Calculated properties

Y3Si (space group Pm-3m) by DFT (r2SCAN) => calculated bandgap 0.0 eV
carbon (space group Fd-3m), uniaxial [111] strain of +2.4%, laterally clamped by rev-vdW-DF2 => E_strained − E_unstrained 11.39 meV/atom, tension-positive uniaxial stress 25.85 GPa
C6NbTa2V3 (space group P-3m1) by DFT (r2SCAN) => formation energy per atom -0.6 eV atom⁻¹
SnSiC (space group P-3m1), +3% uniaxial strain along [1-100], other dimensions held by DFT (r2SCAN) => mean density of states in a window of roughly ±0.2 eV centred on E_F 0.078 states/eV per atom, E_strained − E_unstrained 10.01 meV/atom, tension-positive uniaxial stress 5.709 GPa
stibnite (antimony trisulfide), +4.5% biaxial strain parallel to (001) by DFT (LDA) => average volume per atom 24 Å³/atom; vs experimental value: unstrained Sb2S3 (Pnma): volume = 24.22 Å³/atom (128 K, diffraction)
AsGaNa (space group C2/m) by rVV10 (remark: without LO-TO splitting) => highest optical phonon frequency at Γ 243 1/cm
Al4CuIr2Ni (space group Cmmm) by DFT-PBEsol => average volume per atom 13 Å³/atom
AlCuInLiTe4 (space group I-4) by PET-OMAD-S+D3(BJ) (machine-learned potential) => average volume per atom 28 Å³/atom
tetrafluoroethylene (space group P2_1/c) by r2SCAN+D3(BJ) (remark: without LO-TO splitting) => highest optical phonon frequency at Γ 1907 1/cm
Y2ZrN3 (space group I4/mmm) by MACE-MPA-0 (machine-learned potential) (remark: without LO-TO splitting) => highest optical phonon frequency at Γ 498 1/cm
InLi2Pt (space group F-43m) by hybrid DFT (HSE06) => calculated bandgap 0.0 eV
MnAu5 (space group P-62m), +6.75% shear strain between [0001] and [1-100] by r2SCAN+rVV10 => net magnetization 0.8 μB per atom
BaCoIn3 (space group Pm-3m), fixed BaRuIn3 cell by hybrid DFT (HSE06) => mean density of states in a window of roughly ±0.2 eV centred on E_F 0.323 states/eV per atom, maximum local spin moment 1.711 Bohr magnetons
AgMgRbTe2 (space group I-4m2), uniaxial strain ∥ [001]: +0.5% by PET-OMat-S (machine-learned potential) => E_strained − E_unstrained 0.065 meV/atom, tension-positive uniaxial stress 0.125 GPa
Ca4ClPTe2 (space group I4/mmm) by DFT-PBEsol => ε(0) 17
antifluorite magnesium silicide by SevenNet-0+D3(BJ) (machine-learned potential) => average volume per atom 21 Å³/atom; vs experimental value: volume = 21.22 Å³/atom (diffraction)